With N12, we obtain for Tl2RhCl2Br4 (C2/m) an average DOS within approximately ±0.2 eV of the Fermi level of 0.868 states/eV per atom.

Calculations on NbAg5 (P4/mmm) with r2SCAN yield a volume per atom of 17.3 Å³/atom.

With PBEsol, we obtain for α-tungsten monoboride (uniaxially strained by +4.5% along [100]) a volume per atom of 10.5 Å³/atom. Measurements on unstrained WB (I41/amd) find a volume of 10.27 Å³/atom (diffraction).

With BEEF-vdW, we obtain for Co2Cu2NiAg (Amm2) a total magnetic moment per atom of 0.65 Bohr magnetons per atom.

Calculations on Cs2KMoCl6 (Fm-3m) with r2SCAN yield a total magnetic moment per atom of 0.30 Bohr magnetons per atom.

With r2SCAN+D3(BJ), we obtain for C7H4F2Se (P21/m) (pressure: 0.5 GPa) (remark: doubtful: the cell isn't fully relaxed) a volume per atom of 12.8 Å³/atom.

Calculations on LiAg2PS4 (I-42m) with LDA (remark: doubtful: it includes the strain energy of another functional's geometry) yield an enthalpy of formation of -0.51 eV atom⁻¹.

With HSE06, we obtain for KYbBr3 (Pm-3m) ((111)-plane biaxial strain: +0.75%) (remark: 4f levels left out) a theoretical band gap of 5.05 eV.

Calculations on MnRhTe (F-43m) with SOGGA yield a theoretical band gap of 0.00 eV.

Calculations on PuSb (plutonium monoantimonide) (P63/mmc) with LDA yield an average DOS within approximately ±0.2 eV of the Fermi level of 3.464 states/eV per atom, an average Fermi velocity of 0.532 10⁵ m/s, a degree of spin polarisation around EF of 97.08 %, a highest spin moment of any atom of 5.017 Bohr magnetons and a relative energy E_rel (reference: Pm-3m structure) of 107.2 meV per atom. Experimentally, PuSb (NaCl type, Fm-3m) has an ordered moment of 0.75 μB (for Pu, ferromagnetic phase).

With r2SCAN, we obtain for TiTaNbMo6 (P312) a volume per atom of 16.2 Å³/atom.

With AM05, we obtain for Rb3TcH6 (Fm-3m) a K0 of 22 GPa.